Computed values

Calculations on Sr2SnMg2Se5 [I4mm] with DFT (r2SCAN) yield a formation energy of -1.5 eV per atom.

With MS-B86bl, we obtain for MgZrPdZn [#216] a volume of 17 Å³ per atom.

Calculations on TaRu [#123] (under uniaxial strain of +1.5% in the [001] direction) with DFT (LDA) yield a density of states within about 0.2 eV of the Fermi level of 1.006 states/eV per atom, a mean Fermi velocity of 5.098 10⁵ m/s, an energy relative to the unstrained cell of 2.446 meV/atom and a uniaxial stress, positive in tension of 3.627 GPa.

Experimentally, C3H3IO2 (Cmce) at ambient pressure has a volume of 13.97 Å³/atom (213 K, diffraction). With r2SCAN+rVV10, we obtain for C3H3IO2 [#64] (at 2 GPa) a volume of 12 Å³ per atom.

Calculations on Sc2S2Se [#160] with rev-vdW-DF2 yield a density of 3.548 g/cm³, a mean distance to the nearest neighbour of 2.572 Å, a lattice constant a of 3.738 Å, a lattice constant c of 27.03 Å and a mean distance from the Sc site to its 6 nearest neighbours of 2.631 Å.

Experiment gives Mn3Ge (D0_22, I4/mmm) a saturation moment per atom of 0.23 μB (298 K, composition Mn3.4Ge). Calculations on cubic Heusler Mn3Ge [Fm-3m] with PBEsol+SOC (remark: doubtful) yield a magnetic moment of 0.3 μB per atom.

Calculations on ordered Mg0.4Hg0.6S [#119] with DFT (r2SCAN) yield a calculated band gap of 1.1 eV.

With BEEF-vdW, we obtain for GaBPAs [#160] (+2.4% biaxial strain parallel to (0001), zero out-of-plane strain) a calculated smallest direct gap of 0.788 eV.